First-principles data

As measured, unstrained ZnGeP2 (I-42d) has a smallest direct gap of 2.39 eV (300 K, reflectance spectra). According to DFT (PBE), chalcopyrite-type zinc germanium phosphide (-3% biaxial strain in the (001) plane, other dimensions held) has a calculated E_g^dir of 1.477 eV.
Measurements on unstrained GeS (Pnma) find a smallest direct gap of 1.59 eV (single crystal, 295 K, photoreflectance). At the PBE0 level, orthorhombic germanium monosulfide (+3% biaxial strain in the (100) plane) shows a calculated E_g^dir of 2.902 eV.
According to HSE06 hybrid DFT, Hg3Zn3SSe5 (P3m1, #156) has a calculated E_g^dir of 0.500 eV.
At the HSE06 hybrid DFT level, CaPbCl4 (P4/nmm, #129) shows a calculated E_g^dir of 4.526 eV.
According to PBE0@PBE, a free-standing 2D crystal of HfZrSn4S12 (+1% uniaxial strain along a shortest lattice vector) has a calculated E_g^dir of 2.689 eV.
At the HSE06@PBE level, a free-standing 2D crystal of Pt3TeSSe4 (+0.8% uniaxial strain along a shortest lattice vector) shows a calculated E_g^dir of 1.681 eV.
According to HSE06 hybrid DFT, In4YSc3N8 (P3m1, #156) has a calculated E_g^dir of 1.950 eV.
At the LAK level, ordered Sc0.75In0.25N (R-3m, #166) (-3% biaxial strain in the (0001) plane, other dimensions held) shows a calculated E_g^dir of 2.090 eV.
At the DFT (PBEsol) level, PbZnS2 (P-4m2, #115) (on the lattice of CdZnS2) (remark: doubtful: the gap is so narrow that the bands may be crossed or inverted) shows a calculated E_g^dir of 1.442 eV.
According to DFT (PBEsol), BaPb2Sn3O9 (P4/mmm, #123) (+4.5% uniaxial strain along [110], other dimensions held) has a calculated E_g^dir of 1.064 eV.
At the HSE06 hybrid DFT level, cubic K3Bi (Fm-3m) shows a calculated E_g^dir of 0.739 eV.
According to DFT (PBEsol), PbSi9 (I-4, #82) has a calculated E_g^dir of 1.032 eV.